Computed values

At the r2SCAN level, ordered Hf₀.₂₅Zr₀.₇₅O₂ (space group Amm2, No. 38) (biaxial ε∥ = -2%, (001) plane) shows a calculated smallest direct gap of 4.912 eV.
Measurements on GaTe0.5Se0.5 (alloy, monoclinic, C2/m) find a band gap of 1.8 eV (nanostructure, photoluminescence). According to GW (G0W0 from PBE), ordered GaTe₀.₅Se₀.₅ (space group P3m1, No. 156) has a calculated smallest direct gap of 1.065 eV.
According to B3LYP, trirutile lithium hexafluorotitanate ([100] axis strained uniaxially by -1%) has a calculated smallest direct gap of 6.817 eV.
According to GW (G0W0 from PBE), rock-salt MgS (space group Fm-3m) has a calculated smallest direct gap of 5.281 eV.
At the LDA level, ordered Sc₀.₇₅Al₀.₂₅N (space group P6̄m2, No. 187) shows a calculated smallest direct gap of 1.574 eV.
At the PBEsol level, PbZnSeTe (space group R3m, No. 160) shows a calculated smallest direct gap of 1.388 eV.
At the HSE06 level, CdMg2N2 (space group P-3m1) shows a calculated smallest direct gap of 1.658 eV.
In experiments on HgS (F-43m), the optical gap is 0.54 eV (film, absorption edge from transmission and reflection). At the HSEsol level, metacinnabar (mercury sulfide) shows a calculated smallest direct gap of 0.290 eV.
According to LDA, Al₄TeSe₂S (space group P3m1, No. 156) ([11̄00] axis strained uniaxially by -0.8%) has a calculated smallest direct gap of 1.137 eV.
When WSSe (alloy, P63/mmc) is measured, the optical gap is 1.77 eV (1 layer, micro-photoluminescence peak). According to HSE06@PBE, 2H-WSSe (space group P63mc) (+1% biaxial strain in the (0001) plane) has a calculated smallest direct gap of 1.992 eV.
At the PBEsol level, Ta3NbO10 (space group Pm) shows a calculated smallest direct gap of 2.421 eV.
At the PBEsol level, In₂Sc₅N₇ (space group I4̄m2, No. 119) shows a calculated smallest direct gap of 1.743 eV.